How well do first-principles methods describe LaNiAsO (P4/nmm)?

Band gap. Calculations give 0.00 eV with PBE, 0.00 eV with r2SCAN and 0.00 eV with HSE06. In the lab it is 0 eV (a metal, no gap).